First-principles data

Crystal  Symmetry  Case  Theory  Remark  Result  lab value
MgCdSn2O6  R3, #146  -  MACE-MPA-0 (machine-learned potential)  -  arithmetic mean of the Voigt and Reuss shear moduli 56.48 GPa; isotropic Young's modulus in the Voigt–Reuss–Hill (VRH) scheme 148.6 GPa; single-crystal elastic constant C11 258.5 GPa; single-crystal elastic constant C12 120.7 GPa; single-crystal elastic constant C13 75.40 GPa; single-crystal elastic constant C33 181.8 GPa  -
Cd3Zn3S5Se  P3m1, #156  +3% uniaxial deformation along [11-20], cell otherwise fixed  HSE06@PBE  -  calculated bandgap 2.09 eV  -
ScSbO4  I-4, #82  -  DFT-PBEsol  -  single-crystal elastic constant C33 20.89 GPa; single-crystal elastic constant C44 2.70 GPa; Hill-averaged Poisson ratio 0.228; aggregate compressional wave velocity VP 2.530 km s⁻¹; polycrystalline transverse sound velocity 1.502 km s⁻¹; elastic Debye temperature θD 166.6 K  -
rutile NbO2  -  -  DFT-PBE  -  cell length a 4.952 Å; lattice parameter c 2.911 Å; calculated density 5.811 g/cm^3; average nearest-neighbor distance ⟨dNN⟩ 2.025 Å  a = 4.84, c = 2.99 Å (rutile type, powder), density 5.9 g/cm³ (rutile type)
Cu8Sb3As  P4mm  -  DFT-PBEsol  -  atomic volume 15.3 A^3/atom  -
Ge9Si  I-4m2, #119  +2.25% [001]/[110] shear strain  GFN1-xTB (tight binding)  -  strain energy 1.549 meV/atom; τ 0.913 GPa  -
Sr2HfTiO6  I4/m  +2.4% biaxial strain in the (001) plane  DFT-PBEsol  -  cell length a 5.735 Å; lattice parameter c 7.936 Å; calculated density 6.332 g/cm^3; average nearest-neighbor distance ⟨dNN⟩ 2.114 Å; min. Ti–1NN distance 1.928 Å; distance from titanium to the furthest atom in its first coordination sphere 2.002 Å  -
KBr  Pm-3m  at 8 GPa  PET-MAD-S 1.6 (machine-learned potential)  -  atomic volume 24.5 A^3/atom  KBr (Fm-3m) at ambient pressure: volume 35.94 Å³/atom (diffraction)
Ta3NbC4  Pm-3m, #221  +1.6% (001) biaxial strain  SevenNet-l3i5 (machine-learned potential)  -  wavenumber of the lowest-lying optical phonon at the Brillouin zone centre (negative if imaginary) 73.33 cm⁻¹  -
IrAg3  Pnnm, #58  -  PET-OMat-S (machine-learned potential)  -  E_f 0.28 eV per atom  -
Cs2AuCuO2  C2/m, #12  -  SevenNet-0 (machine-learned potential)  without LO-TO splitting  ω_max(Γ) 589 cm⁻¹  -
MgZn2S3  P3m1, #156  +1% (0001) biaxial strain  DFT (LDA)  -  strain energy 1.575 meV/atom; average in-plane normal stress (+ tensile, − compressive) 1.430 GPa  -
Sn6SSe3Te2  C2/m, #12  -  PET-MAD-S 1.6 (machine-learned potential)  -  atomic volume 28.7 A^3/atom  -
LaAlO3  I4/mcm  -  DFT-PBE  -  E_f -3.32 eV per atom  La2Al2O6 (R-3c): formation enthalpy -3588 kJ/mol, or -3.7185 eV/atom (298 K)
InGa4As2Sb3  R3m  on the lattice of InGa4P2Sb3  DFT (r2SCAN)  doubtful  near-Fermi-level density of states (DOS, window half-width ≈ 0.2 eV) 0.014 states/eV per atom  -
In4PAs3  P-43m, #215  -  optB88-vdW  -  atomic volume 29.2 A^3/atom  -
MgZn  Pm-3m, #221  -  DFT (LDA)  -  near-Fermi-level density of states (DOS, window half-width ≈ 0.2 eV) 0.319 states/eV per atom; average band velocity magnitude at EF 13.05 10⁵ m/s  -
Cu3Au-type AuAg3  -  keeping the MgAg3 lattice  DFT-PBE  doubtful  average band velocity magnitude at EF 10.37 10⁵ m/s  -
CuAlO2  P3m1, #156  -  DFT-PBEsol  -  cell length a 3.046 Å; lattice parameter c 5.439 Å; calculated density 4.657 g/cm^3; average nearest-neighbor distance ⟨dNN⟩ 1.825 Å  CuAlO2 (rhombohedral, R-3m): density 5.104 g/cm³ (X-ray)
Na2PbCuBr6  Fm-3m, #225  -  DFT-PBEsol  doubtful  near-Fermi-level density of states (DOS, window half-width ≈ 0.2 eV) 0.184 states/eV per atom  -
PdAu  R-3m, #166  +1.6% (0001) biaxial strain  PET-MAD-S 1.6 (machine-learned potential)  -  atomic volume 16.5 A^3/atom  -
CuO  P42/mmc  -1.5% biaxial strain in the (001) plane  PET-OMAD-S (machine-learned potential)  -  atomic volume 10.5 A^3/atom  unstrained CuO (C2/c): volume 10.13 Å³/atom (diffraction)
Sc2MnS4Cl2  I4/mmm, #139  -  PET-OMat-S (machine-learned potential)  -  wavenumber of the lowest-lying optical phonon at the Brillouin zone centre (negative if imaginary) -64.76 cm⁻¹  -
In3Ga5TeSe7  Cm  +2.4% biaxial strain in the (100) plane  PBE+D3(BJ)  -  distance from tellurium to the furthest atom in its first coordination sphere 2.817 Å; ε⊥ (normal to the (100) plane) -1.546 %  -